Task: estimate the r²SCAN+U result for Ag₂CoF₆ [P4₂/mnm].
Answer: magnetic moment 0.3 μB per atom

Task: estimate the r2SCAN result for Nb₁₂O₂₉ [C2/m].
Answer: magnetic moment 0.0 μB per atom

Q: What does r²SCAN+U give for La₂Ni₂O₅ [C2/c]?
A: The magnetic moment is 0.0 μB per atom.

Task: estimate the r2SCAN result for Th3P4-type Ce₃S₄.
Answer: magnetic moment 0.6 μB per atom

Task: estimate the r2SCAN result for cobalt monoarsenide [Pnma].
Answer: magnetic moment 0.2 μB per atom

Task: estimate the r²SCAN+U result for SrFeTeO₆ [C2].
Answer: magnetic moment 0.4 μB per atom

Q: What does r²SCAN+rVV10 give for NaAg2RuBr8 [P2/m]?
A: The magnetic moment is 0.0 μB per atom.

Task: estimate the r²SCAN+U result for double perovskite Ba₂CoWO₆.
Answer: magnetic moment 0.0 μB per atom
In experiments on it, the saturation moment per atom is 0.21 μB (in a saturating field, 1.6 K, pulsed-field magnetization).